First-principles data

hexagonal close-packed Ru | PBEsol | volume 13.3 Å³/atom; vs experimental value: volume = 13.57 Å³/atom (diffraction)
half-Heusler VCoSn in F-43m | PET-OMat-S (machine-learned potential) | volume 16.3 Å³/atom
Li in Im-3m, at 2 GPa | PBEsol | volume 17.9 Å³/atom; vs experimental value: Li (Im-3m) at ambient pressure: volume = 21.61 Å³/atom (293 K, diffraction)
CaZn2N2 in P-3m1 | PET-MAD-S 1.6 (machine-learned potential) | volume 12.3 Å³/atom